Computed values

At the r²SCAN+U level, orthorhombic LiMnNiO4 (Imma) shows a V/N of 9.6 Å3/atom. At the r²SCAN+rVV10 level, W2KrTe4 (P-3m1) shows a V/N of 27.9 Å3/atom. According to r²SCAN+rVV10, tetragonal I3OSr2 (I4/m) has a V/N of 35.2 Å3/atom. According to r²SCAN, tetragonal B2Mn2Y (I4/mmm) has a V/N of 12.4 Å3/atom. At the r²SCAN level, triclinic CuF9Li7 (P1) shows a V/N of 9.0 Å3/atom. When FeO2 (P1) is measured, the volume is 14.21 Å³/atom (diffraction). According to r²SCAN+U, orthorhombic FeO2 (iron dioxide) (Pbca) has a V/N of 9.2 Å3/atom. At the r²SCAN+U level, monoclinic Ga3Li3Mn2O8 (Pm) shows a V/N of 11.3 Å3/atom. According to r²SCAN, NaAuCO3 (Pnma) has a V/N of 13.6 Å3/atom. Experimentally, Sb2O3 (Pccn) has a volume of 16.56 Å³/atom (diffraction). At the r²SCAN+D4 level, Sb2O3 (Pccn) shows a V/N of 16.5 Å3/atom. Measurements on SrHfF6 (P21/c) find a volume of 15.94 Å³/atom (293 K, diffraction). At the HSE06 level, SrHfF6 (P-31c) shows a V/N of 20.9 Å3/atom. Experiment gives CrB2 (P6/mmm) a volume of 7.82 Å³/atom (diffraction). According to r²SCAN, CrB2 (P63/mmc) has a V/N of 7.1 Å3/atom. At the r²SCAN level, LiCa6Al (Amm2) shows a V/N of 36.5 Å3/atom.